Simulation summary

Within HSE06+BSE, hexagonal boron nitride (pressurized to 8 GPa) (remark: doubtful: the step to a band edge, which was taken from another method's bands, may not hold here) is found to have an energy of the lowest optically active exciton of 5.375 eV. LuCu4Au (F-43m, cubic) was studied in MACE-MPA-0 (machine-learned potential), where its incompressibility equals 114 GPa. Ag2VPO6 (C2/m, monoclinic) was studied in r2SCAN, where its orientationally averaged electronic relative permittivity εr,∞ equals 4.594 and its zero-frequency electronic refractive index (directional average) equals 2.143. VW2 (I4/mmm) was studied in LDA, where its D(E) averaged from about 0.2 eV below to about 0.2 eV above EF equals 0.446 states/eV per atom and its average vF equals 7.002 10⁵ m/s. Within PBEsol, Sr2GeO4 (strontium orthogermanate) (P21/m, monoclinic) (pressurized to 4 GPa) is found to have a computed E_gap of 3.90 eV. ordered Hg0.5Cd0.5C2N2S2 (I-4, tetragonal) (-1.5% uniaxial deformation along [100]) was studied in r2SCAN, where its lowest zone-centre optic mode frequency (negative when imaginary) equals 29.12 cm^-1, its orientationally averaged electronic relative permittivity εr,∞ equals 3.427 and its zero-frequency electronic refractive index (directional average) equals 1.851. Measurements on unstrained Hg0.5Cd0.5C2N2S2 (I-4) find a refractive index of 1.7439 (single crystal, at 706.5 nm, along c, 293 K). Within MACE-MPA-0 (machine-learned potential), YCoIn5 (P4/mmm, tetragonal) is found to have a V/N of 22.7 Å3/atom. Within PET-MAD-S 1.6 (machine-learned potential), ordered Mg0.75Zn0.25O (P4/mmm, tetragonal) (-3% uniaxial deformation along [100]) is found to have a V/N of 9.2 Å3/atom. PtSn2S5Se (P3m1, trigonal) was studied in HISS, where its computed smallest direct gap equals 2.024 eV. tetragonal silicon disulfide was studied in PBEsol, where its V/N equals 21.7 Å3/atom. Experiment gives it a volume of 21.34 Å³/atom (diffraction). CaAuAs (I41md, tetragonal) was studied in mBEEF (remark: doubtful), where its total-energy difference E − E_P63mc equals 68.27 meV atom⁻¹. Co4GaAlSn2 (Pmmm) was studied in HSE06, where its magnetic moment per atom equals 0.45 μB/atom.